Q: What does r2SCAN+rVV10 give for NaCo(SO4)2 (C2/m) (spin polarization neglected)?
A: The incompressibility is 62 GPa.

Task: estimate the r2SCAN+U result for Cs2Mo3O10 (C2/c).
Answer: incompressibility 21 GPa

Task: estimate the r2SCAN meta-GGA result for CaTi2SnO6 (Amm2).
Answer: incompressibility 95 GPa

Task: estimate the r2SCAN+rVV10 result for LaRhGe2 (Cmcm).
Answer: incompressibility 111 GPa

Q: What does r2SCAN meta-GGA give for Ca2Ni7 (R-3m)?
A: The incompressibility is 123 GPa.

Q: What does r2SCAN meta-GGA give for rock-salt CrN (Fm-3m)?
A: The incompressibility is 268 GPa.
Experimentally, CrN (Fm-3m) has a bulk modulus of 257 GPa (powder, 300 K, synchrotron X-ray diffraction in a large-volume press).

Task: estimate the r2SCAN meta-GGA result for Mn2Fe5Al (I4/mmm).
Answer: incompressibility 143 GPa

Task: estimate the OFR2 result for Au2TiAl (Fm-3m).
Answer: incompressibility 160 GPa